Q: What does DFT-r2SCAN give for Sc$_3$Al$_2$Ge$_4$ [C2/m]?
A: The bulk modulus is 82 GPa.

Q: What does DFT-r2SCAN give for barium monoferrite (BaFe$_2$S$_4$) [I4/m]?
A: The bulk modulus is 31 GPa.

Task: estimate the DFT-r2SCAN result for Ca$_2$Pd$_{21}$Si$_6$ [Fm$\bar{3}$m].
Answer: bulk modulus 157 GPa

Task: estimate the DFT-r2SCAN result for SrZnPdF$_6$ [P312].
Answer: bulk modulus 71 GPa

Task: estimate the DFT-r2SCAN result for Y$_3$AuGa$_3$ [C2/m].
Answer: bulk modulus 82 GPa

Task: estimate the r2SCAN+rVV10 result for Sr$_4$AlP$_4$ [P4$_2$/nmc].
Answer: bulk modulus 52 GPa

Task: estimate the DFT-r2SCAN result for Ce$_2$Ir$_3$Si$_5$ [Ibam].
Answer: bulk modulus 159 GPa

Q: What does r2SCAN+U give for VO$_2$ [C2/c]?
A: The bulk modulus is 102 GPa.
In the lab, VO2 (monoclinic M1, P21/c) shows a bulk modulus of 194 GPa (single crystal, 300 K, single-crystal XRD equation of state).